Calculated properties

Experiment gives CsPbBr3 (Pnma) an ionisation energy of 5.8 eV (film). We ran PBEsol on the caesium lead bromide(1 0 0) surface (No. 63) (slab thickness = 6.7 Å) and found that its valence band maximum below the vacuum level is 4.51 eV.

When the intermetallic CoAg₃Cu₂(1 1 0) surface (No. 12) (slab thickness = 10.3 Å) is calculated with r2SCAN+rVV10 (remark: doubtful: it includes the strain energy of another functional's geometry), the specific surface energy is 1.61 J m-2.

When lanthanum yttrium scandium oxide (La₃Y₂ScO₆) (No. 12) is calculated with r²SCAN, the formation enthalpy is -3.12 eV per atom.

When Ba2Ag2S2Se (C2/m) is calculated with PBEsol+D3(BJ) (remark: doubtful: it includes the strain energy of another functional's geometry), the formation enthalpy is -1.22 eV per atom.

We ran BLYP on a neutral calcium vacancy (site 1 of 2) in KCa₂O₆I (No. 146) (supercell size: 40 atoms, reference: pure elements) (remark: doubtful: it includes the strain energy of another functional's geometry) and found that its E_form is 9.04 eV.

When phosphorus replacing selenium (site 1 of 3) in ordered NbWS₂.₅Se₁.₅ (No. 1) (substituted fraction x = 1/6) is calculated with HISS+SOC, the average DOS within approximately ±0.4 eV of the Fermi level is 0.315 states/eV per atom.

We ran HSE06 on intermetallic BaPdAgZn (No. 160) and found that its average DOS within approximately ±0.2 eV of the Fermi level is 0.351 states/eV per atom and its mean Fermi speed is 6.763 10⁵ m/s.

When a neutral Zr-on-Hf antisite (next to 4 S) in Hf3ZrS7Te (Pm) (24-atom cell) is calculated with HSEsol (remark: doubtful: the average over energy may be far from the value at the Fermi level itself, and can even change the other way), the average DOS within approximately ±0.4 eV of the Fermi level is 0.077 states/eV per atom.